| compound | symmetry | case | functional | remark | result | observed |
|---|---|---|---|---|---|---|
| Cs$_{3}$InP$_{2}$ | Ibam, No. 72 | - | HLE17 | doubtful | hole effective mass m$_{h}$* harmonically averaged over directions 1.894 m_e | - |
| Hf$_{2}$Mn$_{3}$Fe | R$\bar{3}$m, No. 166 | uniaxial strain ε = -1% along [0001] | HSE | - | N(E) within ~0.2 eV of E$_{F}$ 0.291 states/eV per atom; spin polarisation in the vicinity of the Fermi level 53.88 %; maximum spin magnetic moment on a single atom 3.802 μB | - |
| cubic double perovskite Sr$_{2}$MnTeO$_{6}$ | - | - | r²SCAN | not the ground state | electron band mass 0.34 m_e | - |
| NaAlTe$_{2}$ | I$\bar{4}$2d, No. 122 | - | PET-MAD-S 1.6 (machine-learned potential) | - | bulk modulus K 24 GPa | - |
| LaGaF6 | R-3 | - | HSE | - | theoretical E$_{g}$ (direct) 9.052 eV | - |
| Sn$_{4}$Ge$_{2}$Si$_{3}$C$_{3}$ | P1, No. 1 | - | GAM | - | formation energy 0.73 eV atom⁻¹ | - |
| ZnGeAs$_{2}$ | R3m, No. 160 | - | r²SCAN | - | atomic volume 22.8 Å³ per atom | ZnGeAs2 (I-42d): volume 22.40 Å³/atom (diffraction) |
| Hf4N | Pm-3m | -1.5% uniaxial strain along [001] | HSE | without LO-TO splitting | maximum zone-center phonon frequency (no LO-TO splitting) 511 1/cm | - |
| Ir$_{3}$RhCu | Cm, No. 8 | - | r2SCAN+D3(BJ) | - | atomic volume 13.5 Å³ per atom | - |
| Sc$_{3}$Pb | P6$_{3}$/mmc, No. 194 | - | HSE | - | formation energy -0.33 eV atom⁻¹ | - |
| SnTaSbO6 | C2 | - | vdW-DF-cx | - | electron band mass 0.42 m_e | - |
| Pb$_{2}$CdS$_{3}$ | P$\bar{3}$m1, No. 164 | - | GLLB-SC | - | hole effective mass m$_{h}$* harmonically averaged over directions 0.503 m_e | - |
| In$_{3}$Al$_{2}$P$_{3}$As$_{2}$ | R3m, No. 160 | under an applied pressure of 1.5 GPa | HISS | - | atomic volume 23.7 Å³ per atom | - |
| Rb$_{2}$SeBr$_{4}$I$_{2}$ | C2/m, No. 12 | - | r2SCAN+D4+SOC | - | hole effective mass m$_{h}$* harmonically averaged over directions 1.026 m_e | - |
| LiSrP | P$\bar{6}$m2, No. 187 | - | QSGW | - | theoretical E$_{g}$ (direct) 2.259 eV | - |
| Cd$_{4}$SnTe$_{5}$ | R$\bar{3}$m, No. 166 | - | GGA-PBEsol | without LO-TO splitting | maximum zone-center phonon frequency (no LO-TO splitting) 147 1/cm | - |